[HSE06+D3] β-gallium monosulfide, +3.6% shear, axes [1-100] and [0001] (remark: without LO-TO splitting): maximum zone-center phonon frequency (no LO-TO splitting) = 370 1/cm; vs experiment: unstrained GaS (β, P63/mmc): highest zone-centre phonon 360.6 cm⁻¹ (single crystal, 298 K, A1g, highest Raman-active mode, Raman scattering)
[rVV10] GeAlSbSe [P3m1] (remark: without LO-TO splitting): maximum zone-center phonon frequency (no LO-TO splitting) = 364 1/cm
[DFT (PBEsol)] tetragonal K2NaLuF6 [I4/m, No. 87], with the lattice vectors of Rb2NaLuF6 (remark: without LO-TO splitting): maximum zone-center phonon frequency (no LO-TO splitting) = 477 1/cm
[hybrid DFT (HSE06)] MnP-type PdSi [Pnma], -3.6% biaxial strain in the (100) plane, other dimensions held (remark: without LO-TO splitting): maximum zone-center phonon frequency (no LO-TO splitting) = 430 1/cm
[DFT (r2SCAN)] α-Sr2VO4 (remark: without LO-TO splitting): maximum zone-center phonon frequency (no LO-TO splitting) = 568 1/cm; vs experiment: highest zone-centre phonon 605 cm⁻¹ (polycrystal, 280 K, Lorentz fit to infrared reflectivity)
[DFT (PBEsol)] chalcopyrite beryllium silicon nitride (remark: without LO-TO splitting): maximum zone-center phonon frequency (no LO-TO splitting) = 884 1/cm
[DFT (PBEsol)] orthorhombic Ag3PS4 (silver orthothiophosphate) [Pmn2_1, No. 31], (100)-plane biaxial strain: +1% (remark: without LO-TO splitting): maximum zone-center phonon frequency (no LO-TO splitting) = 516 1/cm
[DFT (PBEsol)] trigonal PbCdSSe [P3m1, No. 156] (remark: without LO-TO splitting): maximum zone-center phonon frequency (no LO-TO splitting) = 293 1/cm
[PET-OMat-S (machine-learned potential)] HfZrMoIr [F-43m] (remark: without LO-TO splitting): maximum zone-center phonon frequency (no LO-TO splitting) = 193 1/cm
[DFT (PBEsol)] orthorhombic BeZn3S2Se2 [Cmm2, No. 35], (001)-plane biaxial strain: +0.5% (remark: without LO-TO splitting): maximum zone-center phonon frequency (no LO-TO splitting) = 481 1/cm
[DFT (r2SCAN)] cubic CuZnGe [F-43m, No. 216] (remark: without LO-TO splitting): maximum zone-center phonon frequency (no LO-TO splitting) = 208 1/cm
[hybrid DFT (HSE06)] trigonal CaLa2Te3 [P-3m1, No. 164], +5.4% shear, axes [0001] and [1-100] (remark: without LO-TO splitting): maximum zone-center phonon frequency (no LO-TO splitting) = 201 1/cm
[DFT (LDA)] fluorite-type BaBr2 [Fm-3m] (remark: without LO-TO splitting): maximum zone-center phonon frequency (no LO-TO splitting) = 111 1/cm
[WC] L12 Pt3Ti (remark: without LO-TO splitting): maximum zone-center phonon frequency (no LO-TO splitting) = 177 1/cm
[vdW-DF3-opt1] tetragonal La2CdO2 [I4/mmm, No. 139] (remark: without LO-TO splitting): maximum zone-center phonon frequency (no LO-TO splitting) = 392 1/cm
[DFT (r2SCAN)] half-Heusler LuNiSb [F-43m, No. 216], at 4 GPa (remark: without LO-TO splitting): maximum zone-center phonon frequency (no LO-TO splitting) = 203 1/cm